formula  symmetry  case  functional  remark  top optical phonon [cm-1]  measured
NaBC  P6₃/mmc, No. 194  biaxial ε_∥ = +1.5%, (0001) plane  LDA  without LO-TO splitting  1025  -
WGe5C6  C222  on the lattice of WSi5C6  PBEsol  without LO-TO splitting  860  -
NaInCl4  I-4  -  HSE06  doubtful: it relaxed to a cell whose proportions differ from the given one's by over 8%; without LO-TO splitting  324  -
skippenite (Bi₂Se₂Te)  R3̄m, No. 166  -  HSE06+D3(BJ)  without LO-TO splitting  181  highest zone-centre phonon 159 cm⁻¹ (rhombohedral tetradymite-type, 300 K, polarised micro-Raman)
Zr3TaC2N2  R-3m  +3% biaxial strain in the (0001) plane  PBEsol  without LO-TO splitting  634  -
Bi₂O₃ (bismuth oxide)  P4̄2₁c, No. 114  -  r2SCAN  without LO-TO splitting  634  -
In2BiSbSe4  P2/m  +0.8% biaxial strain in the (001) plane  PBEsol  without LO-TO splitting  134  -
R-Nb2O5  C2/m  +5.4% shear strain between [010] and [001]  PBEsol  without LO-TO splitting  813  unstrained Nb2O5 (N, C2/m): highest zone-centre phonon 995 cm⁻¹ (298 K)
Pb₄SnTe₅ (lead tin telluride)  R3̄m, No. 166  biaxial ε_∥ = -1%, (0001) plane  PBEsol  without LO-TO splitting  130  -
β-Ga₂O₃  -  -  PBEsol  without LO-TO splitting  733  highest zone-centre phonon 763 cm⁻¹ (β, 298 K, Ag(10), highest Raman-active mode)
Fe₃N (iron nitride)  P6₃22, No. 182  -  r2SCAN  doubtful; without LO-TO splitting  568  -
SrGa₂O₄ (strontium gallium oxide)  C2, No. 5  -  r2SCAN  without LO-TO splitting  782  -
MgRuGa intermetallic  Pmmm, No. 47  -  optB88-vdW  without LO-TO splitting  314  -
Nb7Cr  Cmmm  -  SevenNet-0 (machine-learned potential)  without LO-TO splitting  163  -
Mg2SeTe  R-3m  at 1 GPa  PBEsol  without LO-TO splitting  308  -
CdZn₃Se₃Te  R3m, No. 160  -  r2SCAN  without LO-TO splitting  234  -